DFT results

- chalcopyrite LiInS$_{2}$ (I-42d): DFT-LDA hole conductivity effective mass (directional harmonic mean) 0.546 m_e
- trigonal Hg$_{3}$Zn$_{3}$TeS$_{2}$Se$_{3}$ (P31m): PET-OMat-S (machine-learned potential) bulk elastic modulus 48 GPa
- monoclinic TaNbAs$_{2}$O$_{10}$ (Pm), lattice parameters set to TaNbV$_{2}$O$_{10}$ values: DFT (PBE) ⟨d$_{NN}$⟩ 1.806 angstrom, mean bond length between the As site and its 5 nearest neighbours 1.867 angstrom
- tetragonal K$_{2}$TeBr$_{6}$: DFT (r2SCAN) atomic volume 34.3 A^3/atom [measured: K2TeBr6 (Fm-3m): volume 34.47 Å³/atom (diffraction)]
- cubic HfZr (Pm-3m): WC electronic DOS in a window of about ±0.2 eV centered on the Fermi energy 1.838 states/eV per atom, Fermi-surface average of v$_{F}$ 3.746 10⁵ m/s
- Cu2InGaO4 (P-3m1), +0.8% biaxial strain in the (10-10) plane: DFT (PBE) calculated band gap 0.28 eV
- monoclinic PtNiCo$_{2}$ (C2/m): EAM (force field) atomic volume 11.7 A^3/atom
- monoclinic Mg$_{5}$HgSTe$_{2}$Se$_{3}$ (Cm): PET-MAD-S 1.6 (machine-learned potential) atomic volume 28.5 A^3/atom